Formula; Space group; System; Method; Remark; Result; measured
Mo₂S₂SeTe; #156; -; HSE03; -; calculated smallest direct gap 1.451 eV; -
wurtzite InN; #186; +2.4% biaxial strain in the (0001) plane, other dimensions held; GFN1-xTB (tight binding); -; "energy relative to the unstrained cell 10.35 meV/atom; mean in-plane stress, positive in tension 3.755 GPa"; -
Cu₆ZnGe; #187; +1.6% biaxial strain in the (0001) plane; PBEsol; -; volume 12 Å³/atom; -
MnO₂; #58; -; PBE+D3(BJ); not the ground state; volume 9 Å³/atom; MnO2 (P42/mnm): volume 9.21 Å³/atom (diffraction)
YSc6N7; R-3m; -; PBEsol; -; energy of formation -2.0 eV/atom; -
In₂Ga₃As₅; #160; -; r2SCAN; -; calculated smallest direct gap 0.186 eV; Ga0.6In0.4As (alloy, F-43m): band gap 0.9 eV (polycrystal, direct, n-type, extrapolated to 0 K, optical absorption)
Li₂TaNbO₆; #146; +2% uniaxial strain along [0001], other dimensions held; PBEsol; -; mean electron mass 1.23 m_e; -
InLiH₂F₂; #160; at 2 GPa; HSE06@PBE; -; calculated smallest direct gap 4.136 eV; -
In3P2As; P3m1; -; PBE; -; bulk modulus 53 GPa; -
AuFeOS; #160; +2.4% biaxial strain in the (0001) plane, other dimensions held; r2SCAN; doubtful: the average over energy may be far from the value at the Fermi level itself, and can even change the other way; "density of states within about 0.2 eV of the Fermi level 0.447 states/eV per atom; mean Fermi velocity 3.158 10⁵ m/s; spin polarisation near the Fermi level -38.49 %"; -
AgAl; #6; +3% biaxial strain in the (001) plane; r2SCAN; -; calculated band gap 0.0 eV; -
Pt₄Se₅Te₃; #156; +2% uniaxial strain along [1-100]; PBE+D3(BJ); -; calculated band gap 0.0 eV; -
MgSiO₃; #12; +4.5% biaxial strain in the (001) plane; PBEsol; -; "energy relative to the unstrained cell 32.64 meV/atom; mean in-plane stress, positive in tension 10.63 GPa"; -
WMoSe₂Te₂; #156; -0.75% uniaxial strain along [11-20]; rev-vdW-DF2; -; volume 23 Å³/atom; -
Ni3Te2; P21/m; -; PBEsol; -; "lattice constant a 6.002 Å; lattice constant b 3.740 Å; lattice constant c 7.416 Å; density 8.608 g/cm³; mean distance to the nearest neighbour 2.503 Å; β of the conventional cell 91.82 °"; a = 7.538, b = 3.793, c = 6.088 Å (database entry of the structure in J. Alloys Compd. 376, on the paper's own axes)
HfVO₄; #4; +3% biaxial strain in the (010) plane; PBE; doubtful; energy relative to the unstrained cell 13.60 meV/atom; -